Computed values

According to GW (G₀W₀@PBEsol), trigonal Al₄Te₂SeS [P3m1, #156] has a calculated band gap Eg of 1.58 eV.
According to MACE-MPA-0 (machine-learned potential), tetragonal Ba₂TiNbO₆ [P4/mmm, #123] has a B0 of 158 GPa.
At the GGA-PBEsol level, orthorhombic K₃TaNb₂O₉ [Cmmm, #65] shows a formation energy of -2.68 eV per atom.
According to LDA, monoclinic ordered Zr₀.₅Ti₀.₅O₂ [P2₁, #4] (+3% strain applied along the [010] axis) has a calculated lowest direct band-gap energy E_dir of 2.468 eV. In experiments on unstrained Zr0.5Ti0.5O2 (alloy, Pbcn), the band gap is 3.65 eV (diffuse reflectance at room temperature).
At the PET-MAD-S 1.6 (machine-learned potential) level, tetragonal ordered W₀.₇₅Mo₀.₂₅Se₃ [P4/mmm, #123] shows a B0 of 78 GPa.
At the GFN1-xTB (tight binding) level, orthorhombic SnSi₃C₂Ge₂ [Cmm2, #35] shows a volume per atom of 16.3 Å3/atom.
At the rev-vdW-DF2 level, monoclinic WNbVSi₆ [P2, #3] shows a formation energy of -0.38 eV per atom.
At the WC level, trigonal WMoS₂Te₂ [P3m1, #156] shows a calculated band gap Eg of 0.17 eV.
According to GGA-PBE, rhombohedral LiPrTl₂ [R-3m, #166] (under biaxial strain of -2.4% in the (10-10) plane) has a DOS near EF (about ±0.4 eV) of 1.621 states/eV per atom, a largest on-site spin moment of 2.138 μB, a strain energy of 26.82 meV per atom and a mean in-plane stress (negative in compression) of -1.290 GPa.
According to GFN1-xTB (tight binding), trigonal InGa₅P₃As₃ [P3m1, #156] has a GH of 27.67 GPa, a VRH Young's modulus of 72.72 GPa, an elastic constant C11 of 106.1 GPa, an elastic constant C12 of 47.97 GPa, an elastic constant C13 of 41.26 GPa and an elastic constant C33 of 113.6 GPa.
At the CHGNet 0.3.0 (machine-learned potential) level, cubic Ca₂AuAs [Fm-3m, #225] (under biaxial strain of -3% in the (110) plane) (remark: without LO-TO splitting) shows a highest Γ-point phonon frequency of 163 cm⁻¹.
At the GGA-PBE level, hexagonal NaSb₃O₉ [P6/mmm, #191] (under biaxial strain of -1% in the (0001) plane) shows a strain energy of 3.409 meV per atom and a mean in-plane stress (negative in compression) of -3.663 GPa.
At the GGA-PBE level, rhombohedral ordered HgSe₀.₅Te₀.₅ [R-3m, #166] (P = 0.5 GPa) shows a lattice parameter a of 4.205 Å, a cell parameter along the c axis of 20.75 Å, a density of 9.529 g/cm^3, an average nearest-neighbor distance ⟨dNN⟩ of 2.953 Å, a minimum distance from Se to its nearest neighbors of 2.924 Å and a longest Se bond length in the first coordination shell of 2.924 Å.
According to HSE06@PBE, a two-dimensional crystal of ordered InTe₀.₅Se₀.₅ (remark: doubtful) has an electron affinity (EA) of 4.11 eV.
At the GGA-PBEsol level, a sheet of ZrSnSe3Te (+1.5% biaxial strain in its plane) (remark: doubtful) shows a work function φ of 5.54 eV.
According to GGA-PBE, orthorhombic BaSiN₂ [Cmce, #64] (+1% strain applied along the [010] axis) has a longest N bond length in the first coordination shell of 1.794 Å and a ⟨ε⊥⟩ of -0.202 %.
According to GGA-PBE, monoclinic InCu₇O₄ [C2/m, #12] (remark: doubtful) has a formation energy of -0.39 eV per atom.
According to GGA-PBE, orthorhombic ZrSnO₄ [Cmmm, #65] has an electron effective mass m* of 0.36 m_0.
At the r²SCAN level, cubic Na₂ReCl₆ [Fm-3m, #225] (remark: doubtful) shows an electron effective mass m* of 1.35 m_0.
At the PBE+D3 level, Al5NP4 [Imm2] (+1.6% uniaxial strain along [010]) shows a volume per atom of 18.4 Å3/atom.
At the WC level, cubic MnFe [Pm-3m, #221] (-3% strain applied along the [111] axis) shows a total magnetic moment per atom of 1.48 μB per atom.
At the GGA-PBEsol level, orthorhombic HfWO₅ [Pmm2, #25] shows a volume per atom of 14.0 Å3/atom.
According to LDA, SnSO4 [Pnma] has a calculated band gap Eg of 3.78 eV.
At the GGA-PBEsol level, monoclinic LaZrC₄ [C2/m, #12] shows a DOS at the Fermi level of 0.254 states/eV per atom.
According to r²SCAN, YTiO3 [Pm-3m] has a density of 5.320 g/cm^3, an average nearest-neighbor distance ⟨dNN⟩ of 2.092 Å, a lattice parameter a of 3.864 Å and an average Ti-site bond length (6 nearest neighbors) of 1.932 Å.
According to GGA-PBEsol, rhombohedral Ti₂Si₃C₅ [R3m, #160] (+1.6% strain applied along the [1-100] axis) has an electron effective mass m* of 0.70 m_0.
According to GGA-PBE, trigonal ordered Sn₀.₈₇₅Si₀.₁₂₅ [P3m1, #156] (under biaxial strain of +0.75% in the (10-10) plane) has a volume per atom of 34.8 Å3/atom.
According to GGA-PBEsol, high quartz (silicon(IV) oxide) ((0001) in-plane biaxial strain of +1.5%, no out-of-plane cell relaxation) has an average nearest-neighbor distance ⟨dNN⟩ of 1.628 Å, a minimum distance from Si to its nearest neighbors of 1.628 Å and a longest Si bond length in the first coordination shell of 1.628 Å.
According to GGA-PBE, NbW [Pm-3m] has a volume per atom of 17.0 Å3/atom.
According to PET-OMat-S (machine-learned potential), trigonal MnVCS [P3m1, #156] (under biaxial strain of +2.4% in the (0001) plane) has a volume per atom of 11.6 Å3/atom.
According to PBE+D3(BJ), trigonal BiSbTe₂ [P3m1, #156] has a volume per atom of 32.3 Å3/atom.
At the GGA-PBE level, fcc nickel (ISPIN = 1) shows a ΔE relative to the ferromagnetic (FM) start of 58.67 meV per Ni atom.